PBEsol predicts that Ru$_{2}$NiAl$_{3}$(010) surface (Cmmm) (6.2 Å film) has a workfunction of 4.9 eV. HSE06 gives a (10-10) film of MgTe (about 7 Å thick) a valence band maximum below the vacuum level of 6.1 eV. optB88-vdW gives MoP(11$\bar{2}$0) surface (P$\bar{6}$m2) (8.0 Å film) a workfunction of 4.7 eV. PBEsol gives a neutral O vacancy (next to 2 Sn and 1 Ti) in TiSnO4 (Pmn21) (24-atom cell, from the pure elements) an energy of formation of 3.9 eV. AM05 predicts that cubic SrSnO$_{3}$ (Pm$\bar{3}$m) has a cell volume per atom of 13 Å³ per atom. When SrSnO3 (Pnma) is measured, the volume is 13.07 Å³/atom (diffraction). PBEsol predicts that ordered In$_{0.2}$Ga$_{0.4}$Al$_{0.4}$Sb(11$\bar{2}$0) surface (R3m) (8.8 Å film) has a mean nearest-neighbour distance of 2.668 Å, a distance between the top and bottom atomic planes of the slab of 7.706 Å and a separation of the closest pair of atoms of 2.630 Å. revPBE gives an Al atom occupying a Si lattice site (site 2 of 2) in HfSiC$_{2}$ (P3m1) (1 in 8) (remark: doubtful) a total spin magnetic moment of the cell of 0.436 μ_B and a largest on-site spin moment of 0.052 μ_B. PET-OMat-S (machine-learned potential) gives a neutral Nb antisite on the Ta site in TiTaNb$_{2}$C$_{2}$ (P3m1) (24-atom cell, from the pure elements) an energy of formation of 0.2 eV. PBEsol gives Ti$_{2}$ZrVGe$_{2}$Si$_{6}$ (C222) a formation energy of -0.6 eV/atom. EAM (force field) predicts that AlCu(11$\bar{2}$0) surface (R$\bar{3}$m) (8.3 Å film) has a specific surface energy of 1.4 J/m^2. PBE+D3(BJ) gives a Sb atom occupying a S lattice site in CsCNS (Pnma) (25% Sb) a total spin magnetic moment of the cell of 1 μ_B and a largest on-site spin moment of 0.306 μ_B. LDA predicts that ordered Sn$_{0.5}$Ge$_{0.5}$Se$_{2}$ (P$\bar{3}$m1) has a mean density of states in a window of roughly ±0.4 eV centred on E$_{F}$ of 0.268 states/eV per atom. SevenNet-l3i5 (machine-learned potential) predicts that the (101) surface of Pt2Si (I4/mmm) (9.8 Å film) (remark: doubtful) has a specific surface energy of 1.1 J/m^2. PBEsol predicts that Ba$_{2}$ZrSnO$_{6}$ (P4/mmm) has a cell volume per atom of 14 Å³ per atom. PBE gives rock salt ScN(001) surface (15.8 Å film) a specific surface energy of 1.2 J/m^2. PBEsol predicts that a neutral vacant Al site (site 1 of 4) in CoAl$_{7}$ (P$\bar{6}$m2) (32-atom cell) has a mean density of states in a window of roughly ±0.4 eV centred on E$_{F}$ of 0.527 states/eV per atom, a spin polarization near the Fermi level of -8.97 % and a largest on-site spin moment of 0.730 μ_B. PBEsol predicts that ordered Sr$_{0.5}$Ca$_{0.5}$Cd$_{2}$Sb$_{2}$ (C2/m) has a length of lattice vector a of 17.24 Å, a lattice parameter b of 4.674 Å, a cell length c of 8.080 Å, a crystallographic density D$_{x}$ of 6.147 g cm⁻³, a mean nearest-neighbour distance of 2.934 Å and an angle β between the conventional lattice vectors a and c of 117.9 degrees. PBE predicts that a neutral O vacancy (next to 1 O, 1 Pb and 2 Ru) in PbRu3O8 (Cmmm) (24-atom cell, from the pure elements) has an energy of formation of 2.0 eV. revPBE+D3(BJ) predicts that a nanosheet of In$_{6}$Se$_{5}$S (Cm) (2 layers) (remark: doubtful) has a valence band maximum below the vacuum level of 5.7 eV. r2SCAN predicts that the (11-20) surface of MgCdSSe (P3m1) (12.5 Å film) has a valence band maximum below the vacuum level of 6.2 eV. r2SCAN gives a neutral W antisite on the Mo site (site 3 of 3) in ordered W$_{0.375}$Mo$_{0.625}$N (Cm) (32-atom cell, from the pure elements) an energy of formation of 0.5 eV. r2SCAN+rVV10 predicts that an Al atom occupying a Mg lattice site (next to 1 S and 3 Te) in Mg$_{3}$S$_{2}$Te (P3m1) (1 in 12) (remark: doubtful) has a total spin magnetic moment of the cell of 0.165 μ_B and a largest on-site spin moment of 0.018 μ_B. PBE predicts that the (001) surface of rock-salt NaBr (Fm-3m) (12.1 Å film) has an electron affinity of 2.2 eV. In experiments on NaBr (Fm-3m), the electron affinity is 0.4 eV (experimental parameter quoted from the review by Poole et al.). PBE predicts that a Ga atom occupying an Al lattice site in RuAl (R$\bar{3}$m) (under -1.5% of biaxial strain in the (111) plane, 1 in 16) has a mean density of states in a window of roughly ±0.4 eV centred on E$_{F}$ of 0.712 states/eV per atom. PET-OMAD-S (machine-learned potential) predicts that a Cu atom occupying an Ag lattice site (3-fold site) in Ag$_{5}$Pb$_{2}$O$_{6}$ (P$\bar{3}$1m) (1 in 10) has a substitution energy of -0.3 eV. PBE gives Li$_{2}$Mn$_{3}$NbO$_{8}$ (C2/m) a largest on-site spin moment of 3.140 μ_B. rev-vdW-DF2 predicts that a Sb atom occupying a Pb lattice site (next to 3 S and 3 Se) in Pb$_{3}$S$_{2}$Se (P$\bar{3}$m1) (8.33% Sb) has a calculated largest energy gap near the Fermi level of 0.323 eV and a calculated ε(lowest unoccupied) − ε(highest occupied) of 0.000 eV. PBEsol gives the (110) surface of C11b Cr2Al (I4/mmm) (4.1 Å film) (remark: doubtful) a mean density of states in a window of roughly ±0.2 eV centred on E$_{F}$ of 0.969 states/eV per atom. PBEsol predicts that a neutral vacant Zr site in ZrCuSiP (P4/nmm) (32-atom cell) has an average outward relaxation of the first-neighbor shell around the defect of -0.040 Å and a largest host-atom relaxation distance of 0.068 Å. rev-vdW-DF2 gives Ge$_{2}$SbScSe$_{5}$ (P3m1) a cell volume per atom of 24 Å³ per atom. PBE predicts that YAlGe(100) surface (Cmcm) (8.1 Å film) has a workfunction of 3.5 eV. HSE03 gives SnSi$_{2}$ (Cm) a calculated band-gap energy of 0.7 eV.